At the PBE0@PBE level, ordered MgSe₀.₄Te₀.₆(100) [C2/m, monoclinic] (13.7 Å film) shows a calculated smallest direct gap of 2.643 eV. According to PET-OMAD-S (machine-learned potential), In2Al2As3Sb [Amm2] has a B0 of 55 GPa. At the rVV10 level, the (111) surface of fluorite-type CoSi2 [Fm-3m] (15.5 Å film) shows a work function Φ of 5.2 eV. When CoSi2 (Fm-3m) is measured, the work function is 4.77 eV (photoemission in ultrahigh vacuum). At the SevenNet-l3i5+D3(BJ) (machine-learned potential) level, ordered MgS₀.₅Se₀.₅(11-20) [R3m, rhombohedral] (6.2 Å film) shows an E_surf of 0.8 J m-2. At the DFT-PBE level, the (11-20) surface of GaAlAs2 [P3m1] (6.0 Å film) shows an electron affinity of 4.5 eV. According to DFT-PBE, pyrite-type ZnSe₂(110) (8.8 Å film) has a VBM depth below vacuum of 5.2 eV. According to WC, a neutral Ge-on-C antisite in Ge2Si5C [I-4] (32-atom cell, from the pure elements) (remark: doubtful: it includes the strain energy of another functional's geometry) has a defect formation energy of 0.9 eV. At the PET-MAD-S 1.6 (machine-learned potential) level, B₆P₅N [P31m, trigonal] shows a Debye temperature from elastic constants of 1125 K. At the r²SCAN+rVV10 level, a sheet of GeSb₂Te₄ [R3m, rhombohedral] (2 layers) (remark: doubtful) shows an electron affinity of 4.2 eV. According to DFT-PBEsol, the neutral aluminum vacancy in indium gallium aluminum arsenide (InGaAlAs₃) [Imm2, orthorhombic] (30-atom cell, from the pure elements) has a defect formation energy of 3.7 eV. According to rev-vdW-DF2, the neutral selenium vacancy (next to 1 Mo and 2 Ti) in TiMo₃S₄Se₄ [Pmm2, orthorhombic] (24-atom cell, from the pure elements) has a defect formation energy of 1.8 eV. According to vdW-DF-C09, a (10-10) film of NiZnSn2 (about 7 Å thick, with Al for the outermost Sn) has a work function Φ of 4.1 eV. At the DFT-PBE level, body-centered tetragonal In shows an atomic volume of 28 Å³/atom. Measurements on it find a volume of 26.02 Å³/atom (diffraction). According to DFT-PBEsol, GeTiO₄ [Pmmm, orthorhombic] has a B0 of 226 GPa. At the DFT-PBE level, the neutral selenium vacancy in WMoSeTe₃ [P3m1, trigonal] (24-atom cell) (remark: doubtful) shows a total magnetization of the cell of 0.222 Bohr magnetons and a largest single-site spin moment (m_max) of 0.097 Bohr magnetons. At the DFT-PBEsol level, niobium carbide (NbC) [P-6m2, hexagonal] shows an electronic density of states near the Fermi level (within about 0.4 eV) of 0.746 states/eV per atom.